Computed values

## CaIr2In7 [No. 139]
r²SCAN results
lattice constant a: 4.588 Å
lattice constant c: 21.64 Å
density: 8.955 g/cm³
mean distance to the nearest neighbour: 2.838 Å

## CuSn3O4 [No. 99]
r2SCAN+rVV10 results
lattice constant a: 3.798 Å
lattice constant c: 18.00 Å
density: 6.188 g/cm³
mean distance to the nearest neighbour: 2.111 Å
shortest distance from Cu to its first shell of neighbours: 1.929 Å
longest distance from Cu to its first shell of neighbours: 1.939 Å

## Ti3TaC2N2 [No. 166], +0.75% biaxial strain in the (10-10) plane
PBEsol results
lattice constant a: 3.036 Å
lattice constant c: 29.91 Å
density: 7.811 g/cm³
mean distance to the nearest neighbour: 2.136 Å
shortest distance from Ta to its first shell of neighbours: 2.192 Å
longest distance from Ta to its first shell of neighbours: 2.199 Å

## SnGe7Se4Te4 [Pm]
r2SCAN+rVV10 results
lattice constant a: 9.180 Å
lattice constant b: 4.017 Å
lattice constant c: 12.39 Å
density: 5.685 g/cm³
mean distance to the nearest neighbour: 2.647 Å
β of the conventional cell: 111.7 °

## Sc4Pt2PdNi [No. 166]
r²SCAN results
lattice constant a: 4.609 Å
lattice constant c: 22.58 Å
density: 8.815 g/cm³
mean distance to the nearest neighbour: 2.779 Å
shortest distance from Sc to its first shell of neighbours: 2.769 Å
longest distance from Sc to its first shell of neighbours: 3.256 Å

## Mn3Ga [No. 194]
PBEsol results
lattice constant a: 5.064 Å
lattice constant c: 4.089 Å
density: 8.578 g/cm³
mean distance to the nearest neighbour: 2.448 Å
lab value: Mn3Ga (D0_19, P63/mmc): a = 5.31, c = 4.358 Å (sputtered film on Ru (0001)); Mn3Ga (tetragonal, I4/mmm): density 7184 kg/m³ (300 K, from X-ray cell)

## C28H20N2O2S2 [No. 14], at 1.5 GPa
r2SCAN+D3(BJ) results
lattice constant a: 5.366 Å
lattice constant b: 11.08 Å
lattice constant c: 16.64 Å
density: 1.645 g/cm³
mean distance to the nearest neighbour: 1.172 Å
shortest distance from C to its first shell of neighbours: 1.077 Å
lab value: C28H20N2O2S2 (P21/c): a = 5.572 Å (single crystal, 123 K, single-crystal X-ray diffraction, on the paper's own axes)

## CaBiSe2Br [C2/m], +1.5% biaxial strain in the (001) plane
r²SCAN results
lattice constant a: 14.15 Å
lattice constant b: 4.239 Å
lattice constant c: 10.47 Å
density: 5.150 g/cm³
mean distance to the nearest neighbour: 2.812 Å
shortest distance from Se to its first shell of neighbours: 2.712 Å